Formula & Symmetry & Case & Theory & Result & measured \\
\hline
TiAlSe$_3$ & Pnma, No. 62 & - & HSE06 & largest local magnetic moment (spin contribution) 0.920 Bohr magnetons & - \\
Cr$_7$Se$_8$ & C2/m, No. 12 & - & HSE06 & largest local magnetic moment (spin contribution) 3.716 Bohr magnetons & - \\
Gd$_2$WO$_6$ & I$\bar{4}$2m, No. 121 & - & HSE06 & largest local magnetic moment (spin contribution) 6.846 Bohr magnetons & - \\
MgZnPbMnO$_6$ & R3, No. 146 & - & PBEsol & largest local magnetic moment (spin contribution) 2.671 Bohr magnetons & - \\
EuAg$_2$Cu$_9$ & P6$_3$/mmc, No. 194 & - & PBE+U & largest local magnetic moment (spin contribution) 6.700 Bohr magnetons & - \\
Li2MnGeSe4 & I-42m & spins parallel & r²SCAN & largest local magnetic moment (spin contribution) 4.320 Bohr magnetons & - \\
Mn$_2$RhSe$_4$ & C2/m, No. 12 & 120° spiral spin structure & AM05 & largest local magnetic moment (spin contribution) 3.298 Bohr magnetons; E − E(FM start) -10.98 meV per Mn atom & - \\
CuMnO$_2$ & P$\bar{1}$, No. 2 & ε$_{biax}$ = +2% in the (001) plane & LDA & largest local magnetic moment (spin contribution) 3.800 Bohr magnetons & unstrained CuMnO2 (triclinic low-temperature crednerite (C-1 setting), P-1): ordered moment = 3.03 μB (for Mn, 4 K, neutron powder diffraction) \\
OsCl$_4$ & Cmmm, No. 65 & ε$_{biax}$ = +1% in the (001) plane & HSE06+D3 & largest local magnetic moment (spin contribution) 1.477 Bohr magnetons; strain energy E$_s$ 0.007 meV atom⁻¹; average in-plane stress (tensile positive) 0.178 GPa & - \\
C10H14FeN4O12 & P-1 & at 4 GPa & r2SCAN+rVV10 & largest local magnetic moment (spin contribution) 3.631 Bohr magnetons & - \\
Ba3FeSn2O9 & P-3m1 & -1.6% uniaxial strain along [11-20] & HSE06 & largest local magnetic moment (spin contribution) 3.773 Bohr magnetons & - \\
MgMnO$_2$ & P2$_1$/m, No. 11 & strained +2.25% in shear between [100] and [010] & r²SCAN & largest local magnetic moment (spin contribution) 4.462 Bohr magnetons; strain energy E$_s$ 1.338 meV atom⁻¹; shear stress τ 1.889 GPa & - \\